Relaxed structures from a DFT study of K on B's site in BN (P63/mmc)

They can include metastable forms and reference structures, such as a clean host or a free molecule. Learned potentials proposed many of the starting structures, and made any amorphous part.

A periodic cell (B47KN48, charge -1, net moment 1 μB), relaxed in DD-RSH-CAM:
96
Lattice="3.7508 -6.4965 6.5286 -7.5016 0 6.5286 -5.001 -8.662 0" pbc="T T T"
B -1.351 -0.762 0.983
N -0.041 -1.428 1.243
N -3.592 -8.003 1.366
B -2.463 -7.186 1.509
B -3.782 -5.051 1.516
B -0.017 -2.867 1.475
N -2.487 -5.756 1.566
B -1.25 -5.044 1.611
N -3.752 -3.594 1.596
N -1.253 -3.599 1.558
B -2.515 -2.888 1.554
K -5.641 -7.613 2.824
B -3.765 -12.29 4.893
N -2.511 -11.56 4.91
N -5.021 -11.546 4.884
B -2.505 -10.127 4.936
N -1.258 -9.398 4.893
B -1.249 -7.954 4.919
N -0.007 -7.23 4.879
B -0.002 -5.774 4.878
N -1.271 -5.06 4.866
N 1.22 -5.047 4.923
B -6.263 -3.626 4.908
B -3.765 -3.618 4.936
B -1.264 -3.617 4.89
N -5.013 -2.902 4.906
N -2.515 -2.894 4.923
B -5.02 -1.453 4.905
B -7.519 -10.117 4.995
B -5.011 -10.12 5.021
N -8.761 -9.395 4.958
N -3.762 -9.39 5.02
B -8.767 -7.952 4.989
N -2.509 -7.23 5.009
B -7.512 -5.785 5.028
B -2.508 -5.784 4.965
N -6.254 -5.073 5.024
N -3.761 -5.064 5.017
N -6.263 -9.39 5.11
B -3.746 -7.953 5.142
N -7.506 -7.233 5.11
B -5.004 -5.779 5.143
B -6.268 -7.955 5.276
N -5.003 -7.228 5.287
B 2.475 -5.797 5.414
N -2.76 -14.59 7.004
B -3.834 -13.771 7.527
N -3.752 -12.321 7.804
B -11.268 -9.398 7.85
N -1.226 -12.225 7.928
B -2.458 -11.581 7.901
B -4.984 -11.587 8.028
N -10.004 -10.114 8.038
N 1.219 -7.953 7.97
B -0.034 -7.233 8.012
N -0.043 -5.791 7.961
N -6.257 -12.284 8.101
N -5 -10.132 8.141
N -2.514 -10.114 8.07
B -8.753 -9.385 8.125
B -3.75 -9.4 8.15
B -1.263 -9.397 8.122
N -8.726 -7.941 8.146
B -1.271 -5.065 8.111
N -6.265 -3.594 8.119
B -5.006 -2.889 8.117
B -7.504 -11.559 8.16
N -7.503 -10.115 8.17
B -6.246 -9.402 8.196
N -6.246 -7.952 8.228
N -3.761 -7.949 8.222
N -1.271 -7.948 8.153
B -7.488 -7.218 8.209
B -5.003 -7.22 8.247
B -2.513 -7.227 8.203
N -7.498 -5.772 8.195
N -5.01 -5.773 8.231
N -2.519 -5.782 8.207
B -3.762 -5.056 8.224
B -6.257 -5.043 8.204
N -3.758 -3.613 8.177
N -6.257 -9.409 11.344
N -6.252 -13.73 11.433
B -6.261 -12.289 11.424
N -7.504 -11.566 11.39
N -5.002 -11.571 11.434
B -7.507 -10.128 11.379
B -5.007 -10.127 11.375
N -3.755 -9.411 11.361
B -6.246 -7.957 11.384
B -3.77 -7.955 11.395
N -5.007 -7.259 11.448
N -2.509 -7.233 11.426
B -7.529 -14.438 11.471
N -8.751 -13.724 11.548
B -8.757 -12.306 11.482
